## LaSnBi (Cmcm), compare: elements
RPBE results
GGA-RPBE atomic volume: 32.57 Å³/atom
energy of formation E_f at the RPBE level: -0.706 eV atom⁻¹

## ordered Hf0.5Ti0.5O2 (P21212), compare: mixture
RPBE results
GGA-RPBE atomic volume: 11.77 Å³/atom
energy of formation E_f at the RPBE level: -3.028 eV atom⁻¹
experiment: HfTiO4 (orthorhombic alpha-PbO2 type, disordered, Pbcn): formation enthalpy = -2034 kJ/mol (powder, 298 K, oxide-melt solution calorimetry with tabulated oxide enthalpies)

## K2Ni12As7 (P-6), compare: mixture
RPBE results
GGA-RPBE atomic volume: 14.95 Å³/atom
energy of formation E_f at the RPBE level: -0.201 eV atom⁻¹
experiment: volume = 13.72 Å³/atom (diffraction)

## ZrPd (Cmcm), compare: elements
RPBE results
GGA-RPBE atomic volume: 19.67 Å³/atom
energy of formation E_f at the RPBE level: -0.644 eV atom⁻¹
experiment: ZrPd (Cm): formation enthalpy = -122.6 kJ/mol, or -0.6353 eV/atom (high-temperature mixing calorimetry at 1400 K)